Q: What does LDA on rescaled PBEsol geometries give for Co (112̄8) (P6₃/mmc) (unreconstructed (0001) vicinal) (remark: not checked against measurements)?
A: The electron work function is 4.81 eV.
Experimentally, Co (phase not stated) has a work function of 5 eV (clean surface in vacuum).

Q: What does r2SCAN+rVV10//rev-vdW-DF2 give for the (110) surface of Rh2Si (Pnma) (outer planes as cut: Rh/Rh/Rh/Si at depths of 0.0/0.2/0.6/0.8 Å, axes: 5.5 × 3.9 × 7.4 Å) (remark: not checked against measurements)?
A: The electron work function is 4.65 eV.

Task: estimate the RPBE result for a pseudomorphic monolayer of Zn on Cu(100) (remark: the added element's arrangement is assumed).
Answer: electron work function 4.19 eV

Task: estimate the optB88-vdW//rev-vdW-DF2 result for NbSi₂ (101̄2) (P6₄22) (outer planes as cut: Si/Si2/Si/NbSi at depths of 0.0/0.5/0.9/1.3 Å) (remark: not checked against measurements).
Answer: electron work function 5.07 eV
When NbSi2 (P6222) is measured, the work function is 4.2 eV.

Task: estimate the rev-vdW-DF2 result for AlMo₃ (1 1 0) (Pm3̄n) (outer planes as cut: Mo2/Al2/Mo2/Mo2 at depths of 0.0/0.9/1.8/2.6 Å) (remark: not checked against measurements).
Answer: electron work function 4.11 eV

Q: What does optB88-vdW//rev-vdW-DF2 give for Al₃V (1 1 0) (I4/mmm) (outer planes as cut: Al2/AlV/Al2/AlV at depths of 0.0/1.3/2.7/4.0 Å, axes: 3.8 × 3.8 × 8.3 Å) (remark: not checked against measurements)?
A: The electron work function is 4.07 eV.

Q: What does optB88-vdW//rev-vdW-DF2 give for the (102) surface of MoSi2 (I4/mmm) (outer planes as cut: Si/Si/Mo/Si at depths of 0.0/0.4/0.8/1.2 Å, axes: 3.2 × 3.2 × 7.9 Å) (remark: not checked against measurements)?
A: The electron work function is 5.20 eV.
When MoSi2 (I4/mmm) is measured, the work function is 4.73 eV.

Q: What does GGA-PBEsol give for the (3 2 -1) surface of WSi2 (C11b structure, unreconstructed, vicinal to (110), third lowest-energy edge termination in PBEsol at midway chemical potentials, whose least coordinated atom is W with 5 neighbours, with 1 fewer Si atom per period than the crystal and its terraces would have) (remark: not checked against measurements)?
A: The electron work function is 4.10 eV.

Q: What does RPBE//rev-vdW-DF2 give for ZrSi₂ (0 2 1) (Cmcm) (outer planes as cut: Zr/Si/Si/Si at depths of 0.0/0.7/1.0/2.0 Å, axes: 3.7 × 14.8 × 3.7 Å) (remark: not checked against measurements)?
A: The electron work function is 3.25 eV.
Experiment gives ZrSi2 (Cmcm) a work function of 3.9 eV (approximate mid-value of reported values).

Q: What does r2SCAN+rVV10//rev-vdW-DF2 give for VSi₂ (101̄1) (P6₂22) (outer planes as cut: Si2/Si/VSi/V at depths of 0.0/0.6/1.1/1.7 Å) (remark: not checked against measurements)?
A: The electron work function is 5.10 eV.
Measurements on VSi2 (P6222) find a work function of 3.2 eV (298 K).

Task: estimate the r2SCAN+rVV10//rev-vdW-DF2 result for Al₃Zr (1 1 0) (I4/mmm) (outer planes as cut: Al4/Al2Zr2/Al4/Al2Zr2 at depths of 0.0/1.4/2.8/4.3 Å, axes: 4.0 × 4.0 × 17.3 Å) (remark: not checked against measurements).
Answer: electron work function 4.18 eV
In experiments on Al3Zr (phase not stated), the work function is 3.31 eV (1400 K, approximate).

Q: What does r2SCAN+rVV10 give for a 2-ML-thick Nb film grown pseudomorphically on Mo(110) (remark: the added element's arrangement is assumed)?
A: The electron work function is 4.85 eV.

Task: estimate the r2SCAN+rVV10 result for Ir(111) surface alloy with 25 at.% Co in the outermost layer (remark: the added element's arrangement is assumed).
Answer: electron work function 5.46 eV

Q: What does RPBE//rev-vdW-DF2 give for TiSi₂ (1 0 1) (Fddd) (axes: 4.8 × 8.3 × 8.5 Å) (remark: not checked against measurements)?
A: The electron work function is 4.09 eV.
In experiments on TiSi2 (Fddd), the work function is 3.95 eV.

Task: estimate the GGA-PBEsol result for Rh(111) surface alloy with 25 at.% Sb in the outermost layer (remark: the added element's arrangement is assumed).
Answer: electron work function 4.82 eV

Task: estimate the RPBE//rev-vdW-DF2 result for the (100) surface of Mo3Si (Pm-3n) (outer planes as cut: Mo2Si/Mo/Mo2Si/Mo at depths of 0.0/1.2/2.4/3.7 Å) (remark: not checked against measurements).
Answer: electron work function 4.46 eV

Task: estimate the rev-vdW-DF2 result for NiSi (0 0 1) (Pnma) (outer planes as cut: Ni/Ni/Si/Si at depths of 0.0/0.7/1.3/2.2 Å, axes: 5.2 × 3.4 × 5.6 Å) (remark: not checked against measurements).
Answer: electron work function 4.47 eV
As measured, NiSi (Pnma) has a work function of 4.82 eV.

Task: estimate the RPBE on rescaled PBEsol geometries result for the (5 1̄ 1) facet of Al (Fm3̄m) (unreconstructed (100) vicinal) (remark: not checked against measurements).
Answer: electron work function 4.14 eV

Task: estimate the RPBE result for a pseudomorphic monolayer of Pt on W(110) (remark: the added element's arrangement is assumed).
Answer: electron work function 4.65 eV

Q: What does GGA-PBEsol give for TiN (3 0 1) (Fm3̄m) (unreconstructed (100) vicinal) (remark: not checked against measurements)?
A: The electron work function is 3.00 eV.
As measured, TiN (Fm-3m) has a work function of 4.7 eV.

Q: What does rev-vdW-DF2 give for IrSi (0 0 1) (Pnma) (outer planes as cut: Si/Si/Ir/Ir at depths of 0.0/0.8/1.7/2.3 Å, axes: 5.6 × 3.3 × 6.3 Å) (remark: not checked against measurements)?
A: The electron work function is 5.01 eV.
Experiment gives IrSi (Pnma) a work function of 5.08 eV (photoemission in UHV).

Q: What does GGA-PBEsol give for cleavage fracture on a (110) plane decorated with Cu_Fe substitutional defects in Fe (Im3̄m) (1 Cu per 4 primitive in-plane unit cells (planar density 4.55 × 10¹⁴ cm⁻²), electrically neutral cell, cleaved between layers initially 1.97 Å apart, Cu on the relaxed fracture surface)?
A: The electron work function (of the face with Cu) is 4.86 eV.

Q: What does RPBE//rev-vdW-DF2 give for PtSi (1 0 1) (Pnma) (outer planes as cut: Si/Pt2/Pt/Pt at depths of 0.0/0.2/1.7/1.8 Å, axes: 5.7 × 3.6 × 6.0 Å) (remark: not checked against measurements)?
A: The electron work function is 4.61 eV.
Experimentally, PtSi (Pnma) has a work function of 5.4 eV (300 K).

Task: estimate the r2SCAN+rVV10//rev-vdW-DF2 result for Al₃Ni₂ (112̄0) (P3̄m1) (axes: 4.0 × 4.0 × 4.9 Å) (remark: not checked against measurements).
Answer: electron work function 4.84 eV